Calculated properties

| formula | symmetry | system | method | remark | result | measured |
|---|---|---|---|---|---|---|
| zinc-blende InSb | F-43m | - | DFT-PBEsol | - | Voigt–Reuss–Hill shear modulus 21.24 GPa; Hill-averaged Young's modulus 54.89 GPa; c11 62.85 GPa; c12 34.56 GPa; c44 27.90 GPa; Poisson's ratio (Hill) 0.292 | shear modulus = 22.1 GPa (isotropic average of measured elastic constants), Young's modulus = 61.9 GPa (zincblende, isotropic polycrystal average), C11 = 67 GPa (single crystal, 298 K), C12 = 36.5 GPa (single crystal, 298 K, adiabatic), C44 = 30.2 GPa (ZnS type, single crystal, adiabatic), Poisson's ratio = 0.298 (isotropic average of measured elastic constants) |
| Ti8LiPdZn2 | I4/mmm, no. 139 | - | DFT-HSE06 | - | computed electronic band gap 0.00 eV | - |
| AgCuIn2S4 | I-42m, no. 121 | +3.38% shear strain between [001] and [110] | DFT-HSE06 | - | mean nearest-neighbour (NN) spacing 2.398 Å; shortest In–neighbor distance in the first coordination shell 2.479 Å; maximum first-shell In–neighbour separation r_max 2.489 Å | - |
| CdZn4Se3Te2 | Cm | +1.6% biaxial strain in the (001) plane, other dimensions held | DFT (LDA) | doubtful | orientationally averaged effective hole mass (harmonic average) 0.134 m₀ | - |